Simulation summary

Task: estimate the PET-OMAD-S (machine-learned potential) result for Cd3Zn2S5 (space group Cm).
Answer: volume per atom 22.4 Å³/atom

Q: What does MACE-MPA-0 (machine-learned potential) give for chalcopyrite MgSiP2?
A: The volume per atom is 21.2 Å³/atom.
When it is measured, the volume is 20.65 Å³/atom (diffraction).

Task: estimate the PET-OMat-S (machine-learned potential) result for K2PtH4 (space group I4/mmm, no. 139).
Answer: volume per atom 18.7 Å³/atom

Q: What does GFN1-xTB (tight binding) give for ordered Si0.5Ge0.25Sn0.25 (space group Cm, no. 8)?
A: The volume per atom is 24.8 Å³/atom.

Task: estimate the PET-OMAD-S (machine-learned potential) result for CaCu5 (space group P6/mmm, no. 191).
Answer: volume per atom 14.5 Å³/atom

Q: What does MACE-MPA-0+D3(BJ) (machine-learned potential) give for BaSe2 (space group C2/c, no. 15)?
A: The volume per atom is 32.7 Å³/atom.
When it is measured, the volume is 33.10 Å³/atom (diffraction).

Q: What does PET-OMAD-S (machine-learned potential) give for Sr3Zn6Sb5As (space group P31m, no. 157)?
A: The volume per atom is 25.6 Å³/atom.

Q: What does PBE give for CeFeCoGe2 (space group I-4m2, no. 119)?
A: The volume per atom is 16.7 Å³/atom.

Q: What does PBE give for Zn3PbSn2As2P4 (space group I2_12_12_1, no. 24)?
A: The volume per atom is 24.6 Å³/atom.

Q: What does PBEsol give for In2ScGaO6 (space group R3, no. 146)?
A: The volume per atom is 11.6 Å³/atom.

Q: What does SCAN give for Ca2SnPBr3 (space group P4/mmm, no. 123)?
A: The volume per atom is 29.3 Å³/atom.

Q: What does SevenNet-0 (machine-learned potential) give for YScTaNbO8 (space group P2, no. 3)?
A: The volume per atom is 12.7 Å³/atom.